Computed values

NbPbSr2O6 [P4/mmm, no. 123] | GGA-PBEsol | density of states within about 0.2 eV of the Fermi level 0.059 states/eV per atom
YbGeP2 [P3m1], on the lattice of EuGeP2 | r²SCAN (remark: doubtful) | density of states within about 0.2 eV of the Fermi level 0.185 states/eV per atom
MnCoB8 [P2/m], -1.5% biaxial strain in the (001) plane | GGA-PBE | density of states within about 0.2 eV of the Fermi level 0.359 states/eV per atom | spin polarisation near the Fermi level -6.89 % | largest spin moment on one atom 0.614 μB | energy relative to the unstrained cell 4.963 meV/atom | mean in-plane stress, positive in tension -7.156 GPa
Ti2TaVSi4 [Pmmm] | DFT-LDA | density of states within about 0.2 eV of the Fermi level 0.555 states/eV per atom
CoBaOSe [Cmcm, no. 63] | GGA-PBEsol | density of states within about 0.2 eV of the Fermi level 0.580 states/eV per atom | spin polarisation near the Fermi level -71.65 % | largest spin moment on one atom 2.294 μB
CoMnGe [P63/mmc, no. 194] | DFT-LDA | density of states within about 0.2 eV of the Fermi level 0.733 states/eV per atom | spin polarisation near the Fermi level -9.67 % | largest spin moment on one atom 2.846 μB; vs experiment: ordered moment 2.4 μB (hexagonal Ni2In-type, for Mn, NMR)
L12 Pt3Ti, in the VPt3 lattice | DFT-LDA | density of states within about 0.2 eV of the Fermi level 0.431 states/eV per atom | mean Fermi velocity 2.667 10⁵ m/s | shear modulus (Hill average) 142.4 GPa | Young's modulus (Hill average) 371.8 GPa | elastic constant C11 453.2 GPa | elastic constant C12 252.0 GPa
TaWC2 [P4/mmm, no. 123], in the NbTaC2 lattice | DFT-LDA | density of states within about 0.2 eV of the Fermi level 0.406 states/eV per atom | mean Fermi velocity 8.174 10⁵ m/s